Calculated properties

[HSE] Ga2CdZn3N2O4 (P1, triclinic): volume = 12 Å³/atom
[HSE] stannite Cu2CdGeSe4 (I-42m) (remark: doubtful): computed widest gap near the Fermi level = 0.848 eV; vs measured: band gap 1.14 eV (powder, external quantum efficiency edge)